DFT results

Task: estimate the PET-OMAD-S (machine-learned potential) result for Zr2Ti2SnSb (space group I4mm).
Answer: bulk modulus 109 GPa

Task: estimate the HSE06 hybrid DFT result for trigonal HfTi₄ZrN₆ (space group #156).
Answer: calculated band gap 0.00 eV

Task: estimate the PET-OMAD-S (machine-learned potential) result for monoclinic ZrGaInZnN₄ (space group #6) (remark: without LO-TO splitting).
Answer: top optical phonon 696 cm⁻¹

Q: What does DFT-LDA give for rhombohedral Sb (space group R-3m) (+3.38% shear strain between [1-100] and [0001]) (remark: without LO-TO splitting)?
A: The top optical phonon is 147 cm⁻¹.
Experiment gives unstrained Sb (rhombohedral beta-phase (grey arsenic type), R-3m) a highest zone-centre phonon of 149.2 cm⁻¹ (Raman spectroscopy).

Q: What does AM05+SOC give for monoclinic VMgO₂ (space group #12) (uniaxial strain ε = -1% along [100])?
A: The largest spin moment on one atom is 2.201 μB and the largest orbital moment on one atom, in size is 0.031 μB.

Task: estimate the HSE06 hybrid DFT result for monoclinic Ta₂CaO₆ (space group #12).
Answer: calculated smallest direct gap 5.734 eV

Task: estimate the DFT (PBEsol) result for BaCaBiSbO6 (space group R3).
Answer: lowest optical phonon at the zone centre (negative if imaginary) 95.87 cm⁻¹, mean electronic relative permittivity 5.301, long-wavelength refractive index (mean over directions) 2.302 and birefringence (extraordinary less ordinary index) -0.101

Q: What does SCAN+rVV10 give for α-Ta2C (space group P-3m1)?
A: The density of states within about 0.2 eV of the Fermi level is 0.229 states/eV per atom.

Q: What does r2SCAN+SOC give for tetragonal IrRuCaAs₂ (space group #119)?
A: The volume is 18.8 Å³ per atom.

Q: What does HSE06 hybrid DFT give for cubic AlRbCs₂F₆ (space group #225) (remark: doubtful: it includes the strain energy of another functional's geometry)?
A: The energy of formation is -3.29 eV per atom.

Task: estimate the PET-OMAD-S (machine-learned potential) result for monoclinic PbSn₂Ca₃Te₆ (space group #12) (+0.5% (001) biaxial strain).
Answer: volume 31.9 Å³ per atom

Q: What does HSE06 hybrid DFT give for cubic Zr₃YN₄ (space group #221) (remark: doubtful: it includes the strain energy of another functional's geometry)?
A: The energy of formation is -1.82 eV per atom.

Task: estimate the HISS result for tetragonal Al₃Mg (space group #139) (in the VAl₃ lattice).
Answer: density of states within about 0.2 eV of the Fermi level 0.293 states/eV per atom and mean Fermi velocity 14.19 10⁵ m/s

Task: estimate the r2SCAN meta-GGA result for CsCl-type VFe (-1% (001) biaxial strain) (remark: doubtful).
Answer: lowest optical phonon at the zone centre (negative if imaginary) 197.2 cm⁻¹

Task: estimate the r2SCAN meta-GGA result for rhombohedral GaCo₃Mg₂ (space group #166) (-1% (0001) biaxial strain).
Answer: lattice constant a 4.848 Å, lattice constant c 12.11 Å, density 5.965 g/cm³, mean distance to the nearest neighbour 2.563 Å, shortest distance from Ga to its first shell of neighbours 2.456 Å and longest distance from Ga to its first shell of neighbours 2.456 Å

Task: estimate the r2SCANh result for tetragonal MoFr₂OI₅ (space group #107) (uniaxial strain ε = -4.5% along [110]) (remark: not the ground state).
Answer: volume 43.6 Å³ per atom